Q: What does DFT (r2SCAN) give for Li2 Mn1 Se4 Sn1 (No. 82) (biaxial ε_∥ = +1.5%, (110) plane)?
A: The largest spin moment on one atom is 4.378 μB, the energy relative to the unstrained cell is 2.175 meV/atom and the mean in-plane stress, positive in tension is 0.933 GPa.

Q: What does HSE06+D3(BJ) give for Se3 Sn1 Te1 V1 (No. 8)?
A: The largest spin moment on one atom is 1.831 μB.

Q: What does hybrid DFT (HSE06) give for ErTaO4 (P2/c)?
A: The largest spin moment on one atom is 2.958 μB.

Task: estimate the r²SCAN+rVV10 result for Cr3AgSe8 (C2/m) (spins alternating (010) planes).
Answer: largest spin moment on one atom 3.091 μB

Q: What does GAM give for BaSrCrNbO6 (F-43m) (spins ferromagnetic)?
A: The largest spin moment on one atom is 2.907 μB.

Q: What does WC give for Al1 Mn1 Sn1 (No. 129) (↑↑↓↓ spin order)?
A: The largest spin moment on one atom is 2.146 μB and the energy relative to the parallel start is 64.49 meV per Mn atom.

Q: What does HSEsol give for Ag1 Fe1 Se4 Sn1 (No. 74) (biaxial ε_∥ = +2%, (001) plane)?
A: The largest spin moment on one atom is 1.388 μB.

Task: estimate the N12-SX result for Cl6 Mn1 Sn1 (No. 149) (using the MgSnCl6 cell parameters).
Answer: largest spin moment on one atom 4.441 μB

Task: estimate the vdW-DF-C09 result for stannite-type CuMn2InSe4 (No. 121) (+0.5% [110] uniaxial strain).
Answer: largest spin moment on one atom 4.438 μB

Task: estimate the DFT-PBEsol result for TaNbV2Se6 (R3) (remark: doubtful).
Answer: largest spin moment on one atom 1.377 μB

Q: What does HISS give for F6 Fe1 Ga1 In1 (No. 5) (AFM ↑↓↑↓)?
A: The largest spin moment on one atom is 3.504 μB and the energy relative to the parallel start is -0.184 meV per Fe atom.

Task: estimate the DFT-PBEsol result for AgInMnTe2 (I-4m2).
Answer: largest spin moment on one atom 3.877 μB

Task: estimate the DFT (LDA) result for Br6 Cs1 Os1 (No. 166) (P = 4 GPa) (remark: doubtful: a missing or small moment may come from starting with too little spin, or none).
Answer: largest spin moment on one atom 0.501 μB

Q: What does hybrid DFT (HSE06) give for Br6 Os1 Tl1 (No. 166) (-1.5% [11-20] uniaxial strain)?
A: The largest spin moment on one atom is 2.117 μB.

Task: estimate the hybrid DFT (HSE06) result for Br3 Co1 K1 (No. 194) (ferromagnetic configuration).
Answer: largest spin moment on one atom 2.644 μB

Q: What does DFT (r2SCAN) give for CmCl3 (No. 176) (+1.2% shear, axes [11-20] and [1-100])?
A: The largest spin moment on one atom is 6.776 μB, the energy relative to the unstrained cell is 0.190 meV/atom and the shear stress is 0.208 GPa.

Q: What does LDA+U give for Bi2 Cu1 Fe1 O6 (No. 146) (remark: not the ground state; doubtful)?
A: The largest spin moment on one atom is 3.610 μB.

Q: What does HISS give for Fe3 Ta2 V1 (No. 166) (all spins aligned parallel)?
A: The largest spin moment on one atom is 2.991 μB.

Q: What does HISS give for Br2 Fe1 I2 Li1 (No. 5)?
A: The largest spin moment on one atom is 4.034 μB.

Q: What does LMBJ give for Na2AuCoO4 (Pm) (at 4 GPa)?
A: The largest spin moment on one atom is 1.957 μB.

Task: estimate the revTPSS result for Ag2 Br6 Ru1 (No. 148).
Answer: largest spin moment on one atom 1.079 μB

Q: What does SCAN give for Ni2GeO4 (Fd-3m)?
A: The largest spin moment on one atom is 1.671 μB.
In the lab, Ni2GeO4 (Fd-3m) shows an ordered moment of 2.2 μB (cubic, for Ni, 4.2 K).

Q: What does HLE17 give for Ga2 In1 P4 Ti1 (No. 111)?
A: The largest spin moment on one atom is 0.986 μB.

Task: estimate the PBEsol+SOC result for I1 La1 Ni1 O6 (No. 149).
Answer: largest spin moment on one atom 1.533 μB and largest orbital moment on one atom, in size 0.138 μB

Task: estimate the HISS result for Cu3 Ti2 (No. 139) (biaxial ε_∥ = +1%, (001) plane) (remark: doubtful: the k-mesh, or the interpolation on it, may be too coarse).
Answer: largest spin moment on one atom 0.798 μB

Q: What does SOGGA11 give for Fe1 In3 Zr2 (No. 194) (remark: not the ground state; doubtful)?
A: The largest spin moment on one atom is 2.309 μB.

Task: estimate the DFT-PBEsol result for Mg2MnWO6 (P21/c).
Answer: largest spin moment on one atom 4.212 μB

Q: What does hybrid DFT (HSE06) give for LuMn4Cu3O12 (Im-3) (on the lattice of LuV4Cu3O12) (remark: doubtful)?
A: The largest spin moment on one atom is 3.260 μB.

Task: estimate the DFT-PBEsol result for hexagonal Gd2O2S (No. 164) (biaxial ε_∥ = +2.25%, (11-20) plane).
Answer: largest spin moment on one atom 6.779 μB, energy relative to the unstrained cell 10.17 meV/atom and mean in-plane stress, positive in tension 4.440 GPa
As measured, unstrained Gd2O2S (P-3m1) has an ordered moment of 6.78 μB (powder, for Gd, 1.8 K, magnetisation plateau above 12 T).

Task: estimate the PBEsol+SOC result for Co3 Fe1 Sc4 (No. 123).
Answer: largest spin moment on one atom 0.309 μB and largest orbital moment on one atom, in size 0.029 μB

Q: What does r²SCAN-L give for Mn2InTaO6 (R3)?
A: The largest spin moment on one atom is 4.448 μB.

Task: estimate the PBEsol+SOC result for Cr2 Ga2 S5 Se1 (No. 8) (antiferromagnetic order between adjacent (001) planes).
Answer: largest spin moment on one atom 2.863 μB and largest orbital moment on one atom, in size 0.023 μB